{"compound": "W2S3Se", "space_group": "P-6m2", "system": "P-6m2 ordering, 15% unlike pairs", "method": "SevenNet-l3i5 (machine-learned potential)", "remark": "doubtful: it includes the strain energy of another functional's geometry", "formation energy [eV per atom]": -0.75}
{"compound": "Fe5Ni", "space_group": "C2/m", "system": "+1.2% uniaxial deformation along [010]", "method": "DFT-PBEsol", "magnetic moment [μB per atom]": 2.19}
{"compound": "MoSSe", "space_group": "P-6m2", "method": "DFT-PBE", "hole mass (harmonic mean over directions) [m_e]": 0.785}
{"compound": "Zr6CN3", "space_group": "R3", "system": "-4.5% biaxial (0001) strain at constant perpendicular cell length", "method": "DFT-PBE", "density of states within about 0.2 eV of the Fermi level [states/eV per atom]": 0.594, "energy relative to the unstrained cell [meV/atom]": 95.11, "mean in-plane stress, positive in tension [GPa]": -25.12}
{"compound": "Al2Au", "space_group": "I4/mcm", "system": "pressurized to 9 GPa", "method": "DFT-PBEsol", "volume [Å³ per atom]": 16.0, "experiment": "Al2Au (Fm-3m) at ambient pressure: volume = 18.00 Å³/atom (diffraction)"}
{"compound": "Li2S", "space_group": "P63/mmc", "method": "PBEsol+U", "bulk modulus [GPa]": 43, "experiment": "Li2S (Fm-3m): bulk modulus = 52 GPa"}
{"compound": "Be2BiI", "space_group": "P3m1", "method": "r2SCAN+D3(BJ)", "remark": "doubtful: the gap is so narrow that the bands may be inverted", "electron effective mass [electron masses]": 0.27}
{"compound": "CsRbCuInCl6", "space_group": "F-43m", "method": "DFT (LDA)", "remark": "doubtful", "density of states within about 0.2 eV of the Fermi level [states/eV per atom]": 0.062}
{"compound": "cubic LaCuO3", "system": "relaxed from Pm-3m", "method": "DFT-PBEsol", "volume [Å³ per atom]": 11.2, "experiment": "LaCuO3 (P4/mmm): volume = 11.59 Å³/atom (diffraction)"}
{"compound": "TiNbGe4", "space_group": "F222", "method": "DFT-r2SCAN", "density of states within about 0.2 eV of the Fermi level [states/eV per atom]": 0.323}
{"compound": "WMoTe4", "space_group": "Pmmn", "system": "-1.5% uniaxial deformation along [001]", "method": "DFT (LDA)", "electron effective mass [electron masses]": 0.53}
{"compound": "NbTi3O8", "space_group": "C222", "method": "DFT-PBE", "magnetic moment [μB per atom]": 0.04}